{"formula": "PbCdBr₆", "sg": "R3̄, #148", "xc": "HSE06", "computed smallest direct gap [eV]": 1.161, "hole mass (harmonic mean over directions) [m_e]": 0.764, "shear modulus (Hill average) [GPa]": 9.27, "Young's modulus (Hill average) [GPa]": 23.63, "elastic constant C11 [GPa]": 25.18, "elastic constant C12 [GPa]": 8.06}
{"formula": "chalcopyrite AlAgS₂", "observed": "volume 20.80 Å³/atom (diffraction)", "xc": "r²SCAN", "volume [Å³/atom]": 21.2}
{"formula": "ZnCdSSe", "sg": "P6̄m2, #187", "xc": "HSE06", "formation energy [eV/atom]": -0.57}
{"formula": "CoIrTiGe", "sg": "I4̄m2, #119", "xc": "PBEsol", "remark": "without LO-TO splitting", "highest zone-center phonon frequency [cm-1]": 294}